Calculated properties

HSE06 gives orthorhombic Ba2SnTiO6 (space group Pmm2) a calculated band gap of 3.31 eV.
r²SCAN+rVV10 gives monoclinic Ge4SSe2Te (space group Pm) (-1.5% strain applied along the [100] axis) a calculated band gap of 0.78 eV.
PBEsol gives orthorhombic HfZrMo2Si2 (space group Pmc21) a calculated band gap of 0.00 eV.
PBE gives monoclinic Cu2InGaO4 (space group P2/m) a calculated band gap of 0.58 eV.
Experimentally, unstrained Al (phase not stated) has a band gap of 0 eV (a metal, no gap). LDA predicts that hcp Al (shear strain of +3% between the [1-100] and [11-20] directions) has a calculated band gap of 0.00 eV.
LDA gives monoclinic InAl7N8 (space group Cm) (+1.6% strain applied along the [100] axis) a calculated band gap of 2.60 eV.
r2SCAN gives monoclinic Hf3Ti3N4O6 (space group Cm) (-1.2% biaxial strain parallel to (001)) a calculated band gap of 2.25 eV.
r²SCAN+D3(BJ) gives rhombohedral ZnSiN2 (space group R3m) a calculated band gap of 1.13 eV.
As measured, In0.75Ga0.25P (P63mc) has a band gap of 1.6 eV (nanostructure, 10 K, photoluminescence assigned to band-to-band emission). GW (G₀W₀@PBE) predicts that orthorhombic In3GaP4 (space group Amm2) (shear strain of +3.38% between the [100] and [010] directions) has a calculated band gap of 1.14 eV.
HSE06 gives rhombohedral MgCdSe2 (space group R3m) a calculated band gap of 2.22 eV.
As measured, SnSSe (alloy, P-3m1) has a band gap of 1.59 eV (nanostructure, diffuse reflectance). LDA predicts that Janus SnSSe has a calculated band gap of 0.58 eV.
revPBE+D3 predicts that monoclinic CdPTe3 (space group C2/m) (-4.5% biaxial strain parallel to (001)) (remark: doubtful: the gap is so narrow that the bands may be crossed or inverted) has a calculated band gap of 0.07 eV.
Measurements on Ga0.75In0.25Sb (alloy, F-43m) at ambient pressure find a band gap of 0.5 eV (polycrystal, 300 K, electrical and optical). PBE+D3(BJ) gives rhombohedral InGa3Sb4 (space group R3m) (at 8 GPa) a calculated band gap of 0.18 eV.
SCAN predicts that rhombohedral InAlB2N4 (space group R3m) has a calculated band gap of 1.04 eV.
B3PW91 gives Al2AsSb (space group P3m1) (-3% biaxial strain in the (0001) plane, other dimensions held) a calculated band gap of 1.59 eV.
SCAN predicts that MgLiSn (space group F-43m) (+3% uniaxial strain along [111]) has a calculated band gap of 0.00 eV.
In experiments on unstrained Ba2ZrTiO6 (alloy, Pm-3m), the band gap is 3.3 eV (diffuse reflectance). HSE06 predicts that cubic Ba2ZrTiO6 (space group Fm-3m) (+3% axial strain along [001] at fixed cross-section) has a calculated band gap of 3.80 eV.
PBEsol predicts that Ge3Si11 (space group R3m) (+0.5% uniaxial strain along [0001]) has a calculated band gap of 0.20 eV.
PBEsol gives HfTaCN (space group P3m1) a calculated band gap of 0.00 eV.
In experiments on unstrained BaF2 (cubic fluorite, Fm-3m), the band gap is 11.0 eV. GW (G₀W₀@PBE) predicts that cubic BaF2 (space group Fm-3m) (cell parameters taken from SrF2) has a calculated band gap of 10.13 eV.
PBE+D3 gives trigonal Ga2B4N5As (space group P3m1) (at 1 GPa) a calculated band gap of 0.00 eV.
LDA predicts that orthorhombic WMoO6 (space group Pmm2) (+1.5% axial strain along [001] at fixed cross-section) (remark: doubtful: the gap is so narrow that the bands may be crossed or inverted) has a calculated band gap of 0.02 eV.
GW (G₀W₀@PBE) predicts that tetragonal HfGeO4 (space group I-4m2) has a calculated band gap of 4.97 eV.
PBE0 gives antifluorite Li2Se (space group Fm-3m) a calculated band gap of 4.91 eV.